Crystal, Symmetry, System, Theory, Remark, Result, experiment
Fe₄Co₃Ni, Pmm2, -, EAM (force field), -, mean atomic volume 11 A^3/atom, -
Ga₅AlAs₆, C222, -, MACE-MPA-0 (machine-learned potential), -, isotropic shear modulus μ (Hill approximation) 33.61 GPa; polycrystalline Young's modulus (Hill) 86.49 GPa, -
PbSrSn₂Se₆, Imm2, -, PBEsol, -, ΔHf -0.6 eV per atom, -
4H-zinc sulfide, P6₃mc, +1.5% biaxial strain parallel to (0001), r2SCANh, -, calculated energy band gap 3.4 eV, "unstrained ZnS (4H, P63mc): band gap = 3.85 eV"
LiNbF₃, P6₃/mmc, -, PBEsol, without LO-TO splitting, highest-frequency Γ mode without LO–TO splitting 555 1/cm, -
Pt₈In₂Te, P4/mmm, -, SevenNet-0 (machine-learned potential), -, mean atomic volume 18 A^3/atom, -
ordered Hf₀.₂₅Zr₀.₇₅Si, Pmmn, -, PBEsol, -, mean atomic volume 18 A^3/atom, -
ZrW₂MoN₄, P2/m, -0.8% uniaxial strain parallel to [100], SevenNet-0 (machine-learned potential), -, mean atomic volume 11 A^3/atom, -
ScNbO₄ (scandium niobate), Cmmm, -, HSE06, -, calculated energy band gap 3.5 eV, "ScNbO4 (monoclinic wolframite-type, P2/c): band gap = 4.8 eV (powder, UV-vis diffuse reflectance)"
cubic perovskite barium zirconate, -, +1.2% biaxial strain parallel to (110), PBE0@PBE, -, calculated energy band gap 5.5 eV, "unstrained BaZrO3 (cubic perovskite, Pm-3m): band gap = 5.3 eV"
TaNbN2, P-6, -0.8% biaxial strain in the (0001) plane, PBE, -, calculated energy band gap 0.0 eV, -
orthorhombic germanium monosulfide, -, -, rev-vdW-DF2, -, conduction-band effective mass 0.26 m₀, -